## Cu2SnS3 (Cc)
r2SCAN results
shortest bond length from Cu to its first coordination sphere: 2.287 angstrom
first-shell Cu bond distance (max.): 2.328 angstrom

## I<sub>3</sub>Y (P-31m, no. 162), at the lattice parameters of BiI<sub>3</sub>
HSE06 results
calculated band gap: 3.6 eV

## As<sub>2</sub>S<sub>3</sub>, two-dimensional crystal
revPBE+D3 results
ΔH<sub>f</sub>: -0.1 eV per atom

## In4GaP3As2 (R3m), -1.2% biaxial strain in the (0001) plane
PBEsol results
length of lattice vector a: 4.105 angstrom
lattice parameter c: 51.40 angstrom
ρ: 5.125 g cm⁻³
mean distance to the closest neighbouring atom: 2.511 angstrom
shortest bond length from As to its first coordination sphere: 2.445 angstrom
first-shell As bond distance (max.): 2.620 angstrom

## PtSnZr (F-43m, no. 216)
PBE results
static dielectric constant: 22

## ZnTe (F-43m)
PBE0 results
calculated band gap: 2.9 eV
experiment: band gap 2.28 eV (zincblende, 300 K)

## BN (P6<sub>3</sub>/mmc, no. 194)
MS2 results
total energy per atom referenced to the wurtzite (B4) structure: 1860 meV per atom

## CaO<sub>3</sub>Ti (R3m, no. 160)
r2SCAN results
mean atomic volume: 12 Å³ per atom
experiment: CaO3Ti (Pnma): volume 11.18 Å³/atom (diffraction)

## Mo<sub>3</sub>NbTa (R3m, no. 160), +3.6% [1-100] uniaxial strain
PBE results
mean atomic volume: 17 Å³ per atom

## Ge<sub>2</sub>HfSe<sub>8</sub>Zr (C222, no. 21), at p = 4 GPa
PBE results
electronic density of states near the Fermi level (within about 0.4 eV): 0.631 states/eV per atom

## CuAu-ordered GaAlN2 (P-4m2)
PBE results
orientationally averaged electronic relative permittivity ε<sub>r</sub>,∞: 5.141
experiment: Al0.5Ga0.5N (alloy, P63mc): electronic permittivity 4.4 (film, in the basal plane, infrared ellipsometry)

## Cr2AlTaSe6 (R3)
PBEsol results
electronic density of states near the Fermi level (within about 0.2 eV): 0.366 states/eV per atom
spin polarization around the Fermi energy: -10.26 %
max. atomic spin moment m<sub>s</sub>: 2.707 μB

## HfO<sub>4</sub>Si (F-43m, no. 216)
HSE03 results
calculated band gap: 6.1 eV
experiment: HfO4Si (amorphous): band gap 6.0 eV

## Ga<sub>4</sub>SSe<sub>2</sub>Te (P3m1, no. 156)
r²SCAN+rVV10 results
ΔH<sub>f</sub>: -0.6 eV per atom

## Ba2YNbO6 (Fm-3m)
PBE results
static dielectric constant: 63
experiment: static permittivity 29 (ceramic, 300 K, at 4.9 GHz)

## TiW3CN3 (P3m1)
PET-OMat-S (machine-learned potential) results
mean atomic volume: 10 Å³ per atom

## Cd<sub>2</sub>HgS<sub>5</sub>Zn<sub>2</sub> (Cm, no. 8), +0.5% [010] uniaxial strain
PBE results
calculated band gap: 0.9 eV

## delafossite CuN<sub>2</sub>Ta, -2.4% (0001) biaxial strain
r2SCAN results
mean atomic volume: 12 Å³ per atom
experiment: unstrained CuN2Ta (R-3m): volume 12.38 Å³/atom (293 K, diffraction)

## β-Sn
PBEsol results
length of lattice vector a: 5.825 angstrom
lattice parameter c: 3.167 angstrom
ρ: 7.337 g cm⁻³
mean distance to the closest neighbouring atom: 3.018 angstrom
shortest bond length from Sn to its first coordination sphere: 3.018 angstrom
first-shell Sn bond distance (max.): 3.167 angstrom
experiment: a = 5.83, c = 3.18 Å (tetragonal, 298 K), density 7.28 g/cm³ (white tin, 293 K)

## FeB-type CuY
r2SCAN results
calculated band gap: 0.0 eV
experiment: CuY (B2 (CsCl type), Pm-3m): band gap 0 eV (a metal, no gap)

## InP, +2% biaxial strain parallel to (001), zero out-of-plane strain
PBE0@PBE results
calculated E<sub>g</sub> (direct): 1.694 eV
experiment: InP (F-43m): band gap 1.3 eV (p-type)

## N<sub>6</sub>TiZr<sub>5</sub> (P-6m2, no. 187)
optB88-vdW results
remark: doubtful: it includes the strain energy of another functional's geometry
ΔH<sub>f</sub>: -1.9 eV per atom

## Al<sub>2</sub>CaHfO<sub>6</sub> (Imm2, no. 44)
LDA results
mean atomic volume: 10 Å³ per atom

## Cl<sub>6</sub>K<sub>3</sub>P (Fm-3m, no. 225)
LDA results
remark: doubtful: it includes the strain energy of another functional's geometry
ΔH<sub>f</sub>: -1.6 eV per atom